## CaLaPTe in R3m, on the lattice of CaLaAsTe
HSE06 results
calculated band-gap energy: 1.51 eV

## L12 InNi3, +1% strain applied along the [110] axis
r2SCAN-L results
calculated band-gap energy: 0.00 eV
experiment: unstrained InNi3 (P63/mmc): band gap = 0 eV (a metal, no gap)

## CuBi3O6 in P2/m
MACE-MPA-0 (machine-learned potential) results
frequency of the lowest Γ-point optical mode (negative values denote imaginary frequencies): 49.90 cm-1

## SeSr2Te in No. 123
RPA@r2SCAN results
formation enthalpy: -2.15 eV atom⁻¹

## Br2ClI3Li6 in No. 1
r²SCAN results
average distance from Cl to its 4 nearest neighbors: 2.418 Å

## Al2MoNb in No. 123
LDA results
V/N: 15.3 Å³/atom

## Al3NO6PSc3 in No. 8
WC results
remark: doubtful: it includes the strain energy of another functional's geometry
alloy formation enthalpy from the C2/m parent compounds Sc3Al3N2O6 and Sc3Al3P2O6: 32.15 meV atom⁻¹

## CdTe5Zn4 in No. 160
Stillinger-Weber (force field) results
V/N: 29.4 Å³/atom

## CuAuZnGeSe4 in I-4
PBEsol results
remark: without LO-TO splitting
highest Γ-point phonon frequency: 240 cm-1

## Ge2Si3Sn3 in No. 156, P = 1 GPa
HSE06 results
calculated band-gap energy: 0.00 eV

## NaCeS2 in R-3m
LDA results
total magnetic moment per atom: 0.25 Bohr magnetons per atom

## BaFKS in No. 129
PET-MAD-S 1.6 (machine-learned potential) results
V/N: 25.7 Å³/atom

## BaScAgS2Se in Cmcm, at 2 GPa
r²SCAN results
maximum distance from Se to its first-shell neighbors: 2.759 Å
dilatation ΔV/V: -3.382 %

## BeSe2Zn in No. 122
r²SCAN results
V/N: 19.8 Å³/atom

## YSi2 (yttrium disilicide) in No. 191
SOGGA results
DOS within ~0.2 eV of EF: 0.576 states/eV per atom
mean Fermi speed: 6.977 10⁵ m/s

## Ca2GaO6Sb in No. 87
DSH+SOC results
calculated band-gap energy: 5.51 eV